{"compound": "cubic ScB12", "system": "under biaxial strain of -2.25% in the (110) plane, other dimensions fixed", "method": "PET-MAD-S 1.6 (machine-learned potential)", "elastic strain energy [meV atom⁻¹]": 14.35, "half-trace of the in-plane stress tensor (compression negative) [GPa]": -13.84}
{"compound": "Cd4SSe2Te", "space_group": "Cm", "system": "-3% uniaxial strain along [010], other dimensions held", "method": "AM05", "theoretical smallest direct gap [eV]": 0.430}
{"compound": "rhombohedral ordered Zr0.25Hf0.75C", "space_group": "R-3m, no. 166", "method": "DFT-r2SCAN", "density of states N(E) averaged over approximately EF ± 0.2 eV [states/eV per atom]": 0.120}
{"compound": "zinc-blende AlP", "space_group": "F-43m", "system": "-1.6% biaxial strain in the (001) plane", "method": "DFT (LDA)", "conduction-band effective mass [m_0]": 0.33}
{"compound": "rock-salt TiN", "measured": "volume 9.51 Å³/atom (diffraction)", "method": "DFT (LDA)", "cell volume per atom [Å³ per atom]": 9}
{"compound": "InB5N6", "space_group": "Cm", "method": "DFT-r2SCAN", "theoretical band gap [eV]": 0.9}
{"compound": "tetragonal Cs2LiSbCl6", "space_group": "P4/mmm, no. 123", "system": "ordered, space group P4/mmm, 33% unlike pairs", "method": "DFT-PBEsol", "cell volume per atom [Å³ per atom]": 30}
{"compound": "trigonal Al2B4N5P", "space_group": "P3m1, no. 156", "system": "6 GPa", "method": "DFT (LDA)", "theoretical band gap [eV]": 0.0}
{"compound": "3C-SiC", "space_group": "F-43m, no. 216", "measured": "hole mass 0.45 m_e (3C)", "method": "GLLB-SC", "hole effective mass mh* harmonically averaged over directions [m_0]": 0.348}
{"compound": "orthorhombic AuCuSn8", "space_group": "C222, no. 21", "system": "(100) biaxial strain, ε = -3.6%", "method": "SevenNet-l3i5 (machine-learned potential)", "elastic strain energy [meV atom⁻¹]": 10.99, "half-trace of the in-plane stress tensor (compression negative) [GPa]": -1.940}
{"compound": "orthorhombic AgGaSeS", "space_group": "I212121, no. 24", "method": "GLLB-SC", "hole effective mass mh* harmonically averaged over directions [m_0]": 0.424}
{"compound": "trigonal RbAgBr2", "space_group": "P-3m1, no. 164", "method": "DFT-PBEsol", "lowest optical phonon frequency at Γ (imaginary shown as negative) [cm^-1]": 54.76}
{"compound": "tetragonal Pb2MnHgO4", "space_group": "P4/mmm, no. 123", "system": "2.5 GPa", "method": "DFT-PBE", "cell volume per atom [Å³ per atom]": 17}
{"compound": "monoclinic Ta4Cr2N3", "space_group": "C2/m, no. 12", "method": "MACE-MPA-0 (machine-learned potential)", "cell volume per atom [Å³ per atom]": 12}
{"compound": "monoclinic ordered Al0.5Ga1.5O3", "space_group": "Cm, no. 8", "measured": "Al0.5Ga1.5O3 (alloy, monoclinic beta, C2/m): band gap 5.15 eV (film, XPS energy loss onset)", "method": "DFT-PBE", "theoretical smallest direct gap [eV]": 2.935}
{"compound": "tetragonal YCd4BiO4", "space_group": "P4/mmm, no. 123", "method": "PET-OMat-S (machine-learned potential)", "bulk modulus B0 [GPa]": 67}
{"compound": "monoclinic Si4C3Ge", "space_group": "Cm, no. 8", "system": "+1% [001] uniaxial strain", "method": "DFT-PBEsol", "maximum first-shell Si–neighbour separation r_max [Å]": 2.028, "mean transverse normal strain [%]": -0.277}
{"compound": "orthorhombic Al4P2AsSb", "space_group": "Pmm2, no. 25", "system": "3 GPa", "method": "PBE+D3", "theoretical smallest direct gap [eV]": 0.662}
{"compound": "orthorhombic Pb2BiTaO6", "space_group": "Pmm2, no. 25", "method": "r²SCAN+rVV10", "cell volume per atom [Å³ per atom]": 17}
{"compound": "Sr2ZrPbO6", "space_group": "Fm-3m", "method": "HSEsol", "theoretical band gap [eV]": 4.1}
{"compound": "Ge3Si13", "space_group": "Pm", "method": "GFN1-xTB (tight binding)", "hole effective mass mh* harmonically averaged over directions [m_0]": 0.294}
{"compound": "monoclinic HfSSe", "space_group": "C2/m, no. 12", "method": "r²SCAN+rVV10", "remark": "without LO-TO splitting", "highest Γ-point phonon frequency [cm^-1]": 315}
{"compound": "monoclinic CuV2O6", "space_group": "C2/m, no. 12", "method": "CHGNet 0.3.0 (machine-learned potential)", "cell volume per atom [Å³ per atom]": 13}
{"compound": "tetragonal RuRhAl2", "space_group": "P4/mmm, no. 123", "system": "-1% [110] uniaxial strain", "method": "DFT-PBE", "remark": "without LO-TO splitting", "highest Γ-point phonon frequency [cm^-1]": 370}